Simulation summary

NaFe$_{2}$F$_{6}$ (#149), double counting: following, kelvin: 600 / PBEsol+DMFT at 600 K, paramagnetic (remark: probably too wide) / paramagnetic DMFT band gap: 5.2 eV
Fe$_{3}$PtC (#221) / DFT-r2SCAN / volume: 11.5 Å³ per atom
RbFe$_{3}$O$_{5}$ (#2) / DFT-r2SCAN / formation energy per atom: -1.62 eV/atom
HgIBr (#8) / r2SCAN+D4 / formation energy per atom: -0.44 eV/atom
RbFe(SeO$_{4}$)$_{2}$ (#150) / r2SCAN+U / ρ$_{calc}$: 3.66 g/cc
HgReO$_{4}$ (#166) / r2SCAN+rVV10 / formation energy per atom: -1.35 eV/atom
cubic perovskite CsCaF$_{3}$ (#221) / DFT-HSE06 / calculated smallest valence-to-conduction band separation at the same k-point: 9.12 eV / ρ$_{calc}$: 4.06 g/cc / ΔE vs. competing phases: -21 meV/atom
Sn$_{2}$(BF$_{4}$)F$_{3}$ (#37) / r2SCAN+rVV10 / volume: 14.7 Å³ per atom; vs experiment: Sn2(BF4)F3 (P21/c): volume 16.80 Å³/atom (diffraction)
CuCoF$_{6}$ (#14) / r2SCAN+U / maximum local moment m$_{max}$: 3.08 μB / spontaneous magnetization: 0.00 T / energetic preference for ferromagnetism over the lowest-lying alternative ordering: -145 meV per magnetic atom
ordered Rb$_{0.5}$Na$_{2.5}$P (#71) / LAK / formation energy per atom: -0.41 eV/atom
MnCoAs (P-62m) / DFT-r2SCAN / magnetic moment per atom: 1.44 μ_B/atom
Zn$_{2}$BeMoN$_{4}$ (#82) / r2SCAN+rVV10 / volume: 10.8 Å³ per atom